Simulation summary

At the G0W0 from r²SCAN level, As4GeSiZn2 (space group C2, monoclinic) (start: r²SCAN) shows a G0W0-corrected r2SCAN minimum direct band gap of 1.67 eV and a direct QP gap minus fundamental QP gap (G_0W_0 from r2SCAN) of 0.00 eV.
Experimentally, NaVO3 (C2/c) has a band gap of 3.1 eV (powder, 295 K, diffuse reflectance). At the G0W0 from r²SCAN level, NaVO3 (space group R3c) shows a G0W0-corrected r2SCAN minimum direct band gap of 3.99 eV and a direct QP gap minus fundamental QP gap (G_0W_0 from r2SCAN) of 0.23 eV.
When Cd0.5Ca0.5O (alloy, Fm-3m) is measured, the optical gap is 2.83 eV. According to G0W0 from r²SCAN, CaCdO2 (space group I41/amd) (start: r²SCAN) has a G0W0-corrected r2SCAN minimum direct band gap of 3.76 eV and a direct QP gap minus fundamental QP gap (G_0W_0 from r2SCAN) of 0.97 eV.
According to G0W0 from r²SCAN, BiRuTe (space group P21/c) (start: r²SCAN) has a G0W0-corrected r2SCAN minimum direct band gap of 0.99 eV and a direct QP gap minus fundamental QP gap (G_0W_0 from r2SCAN) of 0.33 eV.
At the G0W0 from r²SCAN level, caesium germanium bromide (CsGeBr3) (space group P4mm, tetragonal) (start: r²SCAN) shows a G0W0-corrected r2SCAN minimum direct band gap of 1.52 eV and a direct QP gap minus fundamental QP gap (G_0W_0 from r2SCAN) of 0.00 eV.
Experiment gives CdTe (F-43m) a band gap of 1.56 eV (zincblende, 300 K). According to G0W0 from r²SCAN, cubic cadmium(II) telluride (start: r²SCAN) has a G0W0-corrected r2SCAN minimum direct band gap of 1.74 eV and a direct QP gap minus fundamental QP gap (G_0W_0 from r2SCAN) of 0.00 eV.
According to G0W0 from r²SCAN, AlInSb2 (space group P-4m2, tetragonal) (start: r²SCAN) has a G0W0-corrected r2SCAN minimum direct band gap of 1.38 eV and a direct QP gap minus fundamental QP gap (G_0W_0 from r2SCAN) of 0.00 eV.
According to G0W0 from r²SCAN, half-Heusler AsCoTi (space group F-43m, cubic) (start: r²SCAN) has a G0W0-corrected r2SCAN minimum direct band gap of 2.22 eV and a direct QP gap minus fundamental QP gap (G_0W_0 from r2SCAN) of 0.61 eV.